Simulation summary

compound & symmetry & case & functional & remark & result & experimental value \\
\hline
C$_{12}$H$_{10}$Cl$_{2}$HgN$_{2}$O$_{4}$ & P$\bar{1}$, #2 & -3% biaxial strain in the (001) plane & rVV10 & - & strain energy E$_{s}$ 1.765 meV atom⁻¹; direction-averaged in-plane stress σ$_{ip}$ (positive for tension) -0.883 GPa & - \\
O1 Se5 Si4 & C2/m, #12 & - & HSE06 & - & calculated band-gap energy 0.00 eV & - \\
La2Sc4As2S & Cm & -1.6% biaxial strain in the (001) plane & PBEsol & - & atomic volume 22.6 Å^3/atom & - \\
Al4 B1 P5 & I$\bar{4}$m2, #119 & on the lattice of Ga4BP5 & PBEsol & - & second-order elastic constant C$_{33}$ 170.8 GPa; second-order elastic constant C$_{44}$ 64.08 GPa; Poisson's ratio (Voigt–Reuss–Hill average) 0.286; speed of sound (longitudinal, polycrystalline) 8.321 km s⁻¹; v$_{t}$ (polycrystal) 4.554 km s⁻¹; Debye temperature (elastic) 574.8 K & - \\
Hf1 O8 Ti3 & P2, #3 & - & r2SCAN & - & ρ$_{calc}$ 5.810 g/cm3; average nearest-neighbour interatomic distance 1.901 Å; cell length a 4.640 Å; unit cell dimension b 5.566 Å; lattice parameter c 4.982 Å; lattice angle β of the conventional cell 90.85 deg & - \\
Ba1 O8 Pd4 & R$\bar{3}$m, #166 & - & SevenNet-l3i5 (machine-learned potential) & without LO-TO splitting & highest-frequency Γ mode without LO–TO splitting 541 cm-1 & - \\
Cr6 Ga1 Pd1 & Pm$\bar{3}$, #200 & - & PBEsol & - & atomic volume 12.0 Å^3/atom & - \\
Se8 Ti1 Zr3 & P$\bar{4}$3m, #215 & - & LAK & - & atomic volume 24.5 Å^3/atom & - \\
NaLiVF6 & P312 & - & LDA & - & near-Fermi-level density of states (DOS, window half-width ≈ 0.2 eV) 0.825 states/eV per atom; degree of spin polarisation around E$_{F}$ 100 %; largest atomic spin magnetic moment 0.915 Bohr magnetons & - \\
Pb2 S1 Se1 & P3m1, #156 & - & PET-MAD-S 1.6 (machine-learned potential) & without LO-TO splitting & highest-frequency Γ mode without LO–TO splitting 141 cm-1 & - \\
L21 Ag2InPr & - & - & PBEsol & not the ground state & cell length a 7.013 Å; ρ$_{calc}$ 9.080 g/cm3; average nearest-neighbour interatomic distance 3.037 Å & a = 7.075 Å (diffraction) \\
Fe2 In5 Zr1 & I4/mmm, #139 & - & rMS-RPBEl & doubtful: it includes the strain energy of another functional's geometry & formation energy per atom 0.00 eV/atom & - \\